When BaMn$_{7}$O$_{12}$ (Im-3) is calculated with PBE+U, the largest spin moment on one atom is 4.010 μB. When TiSi$_{2}$TaC$_{4}$ (P3m1) (+3% [0001] uniaxial strain) is calculated with PBE, the volume is 12 Å³ per atom. When Pb2HfTiO6 (I4mm) (+2% biaxial strain in the (100) plane, other dimensions held) is calculated with PBEsol, the hole mass (harmonic mean over directions) is 0.533 m_e, the energy relative to the unstrained cell is 8.670 meV/atom and the mean in-plane stress, positive in tension is 5.366 GPa. We ran PBE on HfTi2GeO8 (Cm) and found that its calculated band gap is 2.4 eV. We ran HSE06@PBE on ordered Ga$_{0.5}$Al$_{0.5}$As (P-4m2) ((001) biaxial strain, ε$_{∥}$ = -4.5%, ε$_{⊥}$ = 0) and found that its calculated band gap is 1.7 eV. When a 2D sheet of GeBi$_{2}$SeTe$_{3}$ is calculated with r²SCAN+rVV10, the calculated smallest direct gap is 1.066 eV. When Mo (Im-3m) (at 1.5 GPa) is calculated with MS2, the density of states within about 0.2 eV of the Fermi level is 0.586 states/eV per atom and the mean Fermi velocity is 8.219 10⁵ m/s. We ran GW (G₀W₀@PBE) on C (Fd-3m) ((111) in-plane biaxial strain of +0.75%) and found that its calculated band gap is 5.3 eV. When unstrained C (diamond, Fd-3m) is measured, the band gap is 5.4 eV (300 K). When CoCuAl$_{3}$ (P3m1) is calculated with PBE, the lattice constant a is 4.081 Å, the lattice constant c is 4.941 Å, the density is 4.740 g/cm³ and the mean distance to the nearest neighbour is 2.434 Å. We ran r²SCAN on WHf3CN3 (P4mm, no. 99) (remark: doubtful) and found that its density of states within about 0.2 eV of the Fermi level is 0.370 states/eV per atom. When Co2GeSi (P21) (-0.8% biaxial strain in the (100) plane) is calculated with PET-OMAD-S (machine-learned potential), the volume is 11 Å³ per atom. When rutile GeO$_{2}$ is calculated with GW (G₀W₀@PBE), the calculated smallest direct gap is 2.757 eV. Experiment gives GeO2 (P42/mnm) a band gap of 4.68 eV (rutile, 10 K, optical absorption).